Computed values

DFT (r2SCAN) gives AlPtTi in P63/mmc, no. 194 a maximum local magnetic moment of 0.44 μ_B, a magnetisation μ0M of 0.00 T, a spin polarization ratio at the Fermi energy (absolute value) of 0.0 % and an energy of the lowest non-ferromagnetic order relative to the ferromagnetic state of -4 meV per magnetic atom.

When PbS (Fm-3m) is measured, the cohesive energy is 570 kJ/mol (heats of formation). When PbS (cubic, Fm-3m) is measured, the density is 7.5 g/cm³. r2SCAN+rVV10 gives PbS in R3, no. 146 a calculated density of 6.79 g/cm^3, a ΔE vs. competing phases of 169 meV per atom and an energy of cohesion of 3.59 eV per atom.

DFT (r2SCAN) gives FeN in P42/mmc, no. 131 a magnetic moment per atom of 0.0 μB per atom.

DFT (r2SCAN) predicts that AgPd in Fd-3m, no. 227 has an E_f of -0.1 eV per atom.

G0W0 with the Bethe-Salpeter equation (from r2SCAN) gives KMgBr3 in Pm-3m (remark: estimated for the indirect exciton, with the direct one at 5.84 eV) a theoretical G0W0+BSE optical gap of 5.37 eV.

r2SCAN+rVV10 gives Cs3MnAs2 in Ibam a mean atomic volume of 37 Å3/atom.

Experiment gives Nb5Si3 (I4/mcm) a volume of 16.03 Å³/atom (diffraction). DFT (LDA) gives Nb5Si3 in I4/mcm, no. 140 a mean atomic volume of 16 Å3/atom.

r2SCAN+rVV10 gives YCsI3 in P63/mmc, no. 194 a calculated density of 4.58 g/cm^3, a ΔE vs. competing phases of 82 meV per atom and an energy of cohesion of 3.44 eV per atom.

r2SCAN+rVV10 gives Ti2CsO3N in P-1, no. 2 a calculated density of 4.43 g/cm^3, a ΔE vs. competing phases of 39 meV per atom and an energy of cohesion of 6.09 eV per atom.

DFT (r2SCAN) gives In2ZrSc in P4/mmm, no. 123 (remark: the magnetic order is undecided) a magnetic moment per atom of 0.1 μB per atom.

r2SCAN+rVV10 predicts that RuP3 in P-1, no. 2 has an E_f of -0.5 eV per atom.

hybrid DFT (HSE06) gives VCsCl6 in R-3m, no. 166 a theoretical minimum vertical gap between the valence and conduction bands of 1.73 eV.

hybrid DFT (HSE06) gives Li6KAsSe2 in P4/nmm, no. 129 a theoretical minimum vertical gap between the valence and conduction bands of 2.51 eV.

DFT (r2SCAN) gives Be3CuMnZr in R3m, no. 160 a theoretical band gap of 0.0 eV.

hybrid DFT (HSE06) predicts that PdLi2Se2 in Immm, no. 71 has a theoretical band gap of 0.6 eV.

r2SCANh predicts that monoclinic TaBiBa2O6 has a mean atomic volume of 16 Å3/atom.

DFT (r2SCAN) predicts that NiTaS2 in P63mc (no spin) has a calculated density of 8.12 g/cm^3, an energy of cohesion of 5.55 eV per atom and a density of states at the Fermi energy of 0.599 per eV per atom.

G₀W₀@r2SCAN (with r2SCAN's spin-orbit coupling added) gives AlLiCs2I6 in Fm-3m, no. 225 a theoretical Eg^dir (G0W0+SOC) of 2.72 eV and a lowest direct bandgap relative to the fundamental bandgap (one-shot GW with spin-orbit interaction) of 0.00 eV.

In the lab, BiSeI (Pnma) shows a smallest direct gap of 1.39 eV (film, room-temperature photoluminescence peak). hybrid DFT (HSE06) predicts that BiSeI in P4/nmm, no. 129 has a theoretical minimum vertical gap between the valence and conduction bands of 0.60 eV.

r2SCAN+rVV10 gives HfOI in Pmmn, no. 59 a calculated density of 7.70 g/cm^3, a ΔE vs. competing phases of 279 meV per atom, an energy of cohesion of 5.76 eV per atom and a density of states at the Fermi energy of 0.30 per eV per atom.

r2SCAN+rVV10 predicts that VScRbF6 in Imma, no. 74 has a mean atomic volume of 16 Å3/atom.

DFT (r2SCAN) gives GaPN2 in I-42d a magnetic moment per atom of 0.0 μB per atom.

DFT (r2SCAN) predicts that fergusonite NbGdO4 has a mean binding energy of lithium atoms occupying interstitial voids of 0.19 eV per atom, a volume increase of the Li-filled structure relative to the unfilled host of 6.8 %, a mean lithium intercalation potential of 0.19 V, a lithium atoms accommodated per host formula unit of 1 and an energy above competing phases after full Li insertion of 159 meV per atom.

r2SCAN+rVV10 predicts that SnBaNa2S4 in I-42d, no. 122 has a mean atomic volume of 25 Å3/atom.

DFT (r2SCAN) predicts that NaAs in P21/c, no. 14 has an ion-clamped dielectric constant (r²SCAN) of 8.44.

hybrid DFT (HSE06) predicts that AgTlF6 in P-1, no. 2 has a theoretical minimum vertical gap between the valence and conduction bands of 2.85 eV.

Experimentally, NbON (P21/c) has an optical gap of 2.1 eV (at an unstated temperature, on a film). an optimally tuned hybrid with spin-orbit coupling gives baddeleyite-type NbON in P21/c a theoretical band gap of 2.5 eV.

In experiments on BiTeI (P3m1), the formation enthalpy is -82.58 kJ/mol (298 K, EMF data of Aliev and Babanly 2008). DFT (r2SCAN) predicts that BiTeI in P3m1, no. 156 has an E_f of -0.4 eV per atom.

DFT (r2SCAN) gives SrAs2O6 in P-31m, no. 162 a calculated density of 4.93 g/cm^3, a ΔE vs. competing phases of -93 meV per atom and an energy of cohesion of 4.66 eV per atom.

PET-OMat, anharmonic (SCPH), static frequency at 300 K, on a structure that the potential relaxed and DFT didn't gives Cu2CaS2 in I41/amd, no. 141 (temperature: 300) a static frequency of the lowest-lying zone-centre optic mode at 300 K by SCPH with a machine-learning interatomic potential of 18 cm⁻¹.

DFT (r2SCAN) gives UW3N6 in P63/mcm a rigidity modulus of 157 GPa and an elastic modulus (E) of 389 GPa.

DD-r2SCANH with spin-orbit coupling gives Ba3MgTi2O8 in P-3m1 an excess of the smallest direct bandgap over the fundamental bandgap at the DD-r2SCANH level of 0.00 eV.